Calculated properties

When bulk BeGeN2 (Pmc21) is measured, the band gap is 4.9 eV (powder, diffuse reflectance). HISS+SOC gives the (010) surface of BeGeN2 in Pna21 (11.8 Å film) a calculated smallest direct gap of 4.656 eV. r²SCAN predicts that the (001) surface of PtS2 in Fd-3m (7.5 Å film) has a mean distance to the nearest neighbour of 2.332 Å, a distance between the film's outermost nuclei of 4.868 Å and a shortest distance between two atoms of 2.290 Å. LDA gives MoNb4(110) surface in I4/m (15.4 Å film) a density of states within about 0.2 eV of the Fermi level of 1.050 states/eV per atom. r²SCAN+rVV10 gives the (10-10) surface of Pd3Ni3Ge2Si in P-62m (10.7 Å film) a work function of 4.7 eV. r²SCAN gives PtCa2As2 in C2/m a shortest distance between two atoms of 2.460 Å. PBEsol gives a Zn-on-Pd substitution (site 4 of 4) in InPd9Nb2 in P4/mmm (1 in 18) a substitution energy of 0.9 eV. r²SCAN predicts that the (110) surface of Fe3CoPt4 in P4/mmm (9.5 Å film) has a work function of 4.9 eV. r²SCAN gives a neutral Au vacancy (next to 10 Au and 2 Ti) in Au8Ti in I4/mmm (27-atom cell) a density of states within about 0.4 eV of the Fermi level of 0.660 states/eV per atom.